DFT results

r2SCAN meta-GGA predicts that ScZrZn2 (space group P4/mmm) has an E_f of -0.37 eV atom⁻¹.
MACE-MPA-0 (machine-learned potential) gives V5Pt (space group Cmmm) an E_f of -0.24 eV atom⁻¹.
PBEsol+D3 gives CsKSn2O3 (space group C2) an E_f of -1.60 eV atom⁻¹.
HSEsol gives Ta3Mo5 (space group C2) a mean atomic volume of 15.9 Å³ per atom.
HSE06 hybrid DFT predicts that CsPdI3 (space group C2/m) has a calculated bandgap of 2.22 eV.
DFT (PBEsol) predicts that NbPdGa (space group I4mm) has a mean atomic volume of 15.2 Å³ per atom.
DFT (PBEsol) gives Ta2W4Mo (space group R-3m) a C33 of 413.9 GPa, a C44 of 138.3 GPa, a Poisson's ratio from the Hill-averaged bulk and shear moduli of 0.306, an aggregate compressional wave velocity VP of 5.076 km/s, a transverse wave speed cT in a polycrystalline solid of 2.684 km/s and a Debye temperature (elastic) of 353.8 K.
HISS predicts that Y4Rh3Pd (space group P4/mmm) has a mean atomic volume of 20.2 Å³ per atom.
TM predicts that NbRuPtPd (space group Pmmm) has an E_f of -0.42 eV atom⁻¹.
r2SCAN meta-GGA gives SrMg2InAl (space group I4mm) an intrinsic resistivity at 300 K of 17.6 μΩ-cm.
r²SCAN+D3(BJ) predicts that Mg2Ta2IBr7 (space group Cm) (lattice fixed to that of Mg2V2IBr7) has an average DOS within approximately ±0.4 eV of the Fermi level of 0.416 states/eV per atom.
DFT (PBEsol) predicts that HfScTi2P2 (space group P4mm) has an average DOS within approximately ±0.4 eV of the Fermi level of 0.587 states/eV per atom, a maximum zone-centre vibrational frequency of the computational cell of 387.1 cm^-1 and a mixing energy relative to ScTiP and HfTiP in the P4/nmm structure of -4.977 meV per atom.
DFT (PBEsol) predicts that CdHgZn2S4 (space group R3m) has a calculated Eg (direct) of 0.674 eV.
r2SCAN meta-GGA gives V6NiPt (space group Pm-3) a lowest optical-branch frequency at the BZ center (negative for an imaginary mode) of 121.8 cm^-1.
DFT-LDA gives MgSn2S3 (space group I4/mmm) an E_f of -0.83 eV atom⁻¹.
mBEEF predicts that LaTi2Pd2 (space group Fmmm) has a calculated bandgap of 0.00 eV.
SevenNet-0 (machine-learned potential) gives alpha-cristobalite germanium oxide an E_f of -1.66 eV atom⁻¹. When GeO2 (phase not stated) is measured, the formation enthalpy is -580 kJ/mol (298 K).
GFN1-xTB (tight binding) predicts that ordered GaP0.6As0.4 (space group Cm) has a lowest optical-branch frequency at the BZ center (negative for an imaginary mode) of 61.58 cm^-1.
HSE06 hybrid DFT gives MgCdSi2P4 (space group I-4) (biaxially strained by -2.4% in the (001) plane) a calculated Eg (direct) of 2.367 eV, a strain energy of 8.055 meV per atom and an average in-plane normal stress (+ tensile, − compressive) of -2.628 GPa.
HSE06 hybrid DFT gives ordered ZnTe0.5Se0.5 (space group Cm) an E_f of -0.60 eV atom⁻¹.
MVS predicts that Tl2ZrBr6 (space group C2/m) has a harmonic average of the effective mass of holes over crystal directions of 1.715 m_0.
rVV10 gives tungsten(IV) oxide (WO2) (space group R3m) a mean atomic volume of 11.7 Å³ per atom. When WO2 (P21/c) is measured, the volume is 11.09 Å³/atom (diffraction).
DFT (PBEsol) predicts that Li2CaMgBr4Cl2 (space group P1) (uniaxial [010] strain of -2%) has a lowest optical-branch frequency at the BZ center (negative for an imaginary mode) of 53.34 cm^-1, a relative permittivity εr (electronic contribution, averaged over directions) of 3.352 and a polarization-averaged long-wavelength refractive index of 1.831.
DFT-LDA predicts that rocksalt niobium(IV) carbide (uniaxial [111] strain of +1.5%) has a mean atomic volume of 11.1 Å³ per atom. Experimentally, unstrained NbC (Fm-3m) has a volume of 11.16 Å³/atom (diffraction).
DFT (PBEsol) gives Ge3C (space group R-3m) a density ρ of 5.556 g cm⁻³, a nearest-neighbor distance averaged over all atoms of 2.121 angstrom, an a of 3.627 angstrom, a lattice constant c of 36.19 angstrom and a mean first-shell distance ⟨R⟩ for the Ge site of 2.238 angstrom.
HISS predicts that SrCdAsI (space group R-3m) has a calculated bandgap of 1.74 eV.
BEEF-vdW gives RuAsP (space group Pmn21) (biaxially strained by +2% in the (001) plane) a strain energy of 13.64 meV per atom and an average in-plane normal stress (+ tensile, − compressive) of 6.705 GPa.
WC gives L21 InLaAg2 an average DOS within approximately ±0.2 eV of the Fermi level of 0.402 states/eV per atom and an average band velocity magnitude at EF of 6.175 10⁵ m/s.
HISS+SOC gives Pb2HgSSe2 (space group P3m1) (lattice fixed to that of Cd2HgSSe2) (remark: doubtful: a control may not isolate what it is meant to, or may not be quite as described) a calculated bandgap of 0.66 eV.
r²SCAN+D3(BJ) gives Sn2PtS4Se2 (space group C2/m) (-1% biaxial strain in the (100) plane) a lowest optical-branch frequency at the BZ center (negative for an imaginary mode) of 57.03 cm^-1.
rev-vdW-DF2 predicts that aluminium monoselenide (AlSe) (space group C2/m) (remark: doubtful: two programs disagree under rev-vdW-DF2) has a mean atomic volume of 26.1 Å³ per atom.
DFT-LDA predicts that PdPtAuCu2 (space group Cm) has an average DOS within approximately ±0.4 eV of the Fermi level of 0.598 states/eV per atom.